Simulation summary

crystal & symmetry & system & functional & cell volume per atom [Å^3/atom] & expt. \\
\hline
Ca$_4$Ir$_2$RhPtN$_4$ & Fmmm & - & DFT (r2SCAN) & 16.7 & - \\
C$_{12}$H$_{14}$Ru & P2$_1$2$_1$2$_1$ & under 1.5 GPa pressure & PET-OMAD-S+D3(BJ) (machine-learned potential) & 7.3 & C12H14Ru (P212121) at ambient pressure: volume = 8.68 Å³/atom (100 K, diffraction) \\
β-WB & Cmcm & +2.4% biaxial strain in the (001) plane & DFT (PBEsol) & 10.5 & unstrained WB (I41/amd): volume = 10.27 Å³/atom (diffraction) \\
Rh$_2$TiGe & Fm-3m & - & vdW-DF3-opt2 & 14.3 & - \\
Nb$_2$FeCoNi$_2$GaAl & Pmm2 & - & SevenNet-0 (machine-learned potential) & 13.3 & - \\
full-Heusler MnCo$_2$Si & - & biaxial ε$_∥$ = -2%, (111) plane & PET-OMat-S (machine-learned potential) & 10.8 & unstrained MnCo2Si (Fm-3m): volume = 11.09 Å³/atom (diffraction) \\
Al5BN5P & Cm & - & PET-MAD-S 1.6 (machine-learned potential) & 10.8 & - \\
WIrO4 & Cmmm & +0.5% biaxial strain in the (100) plane & DFT (LDA) & 10.7 & - \\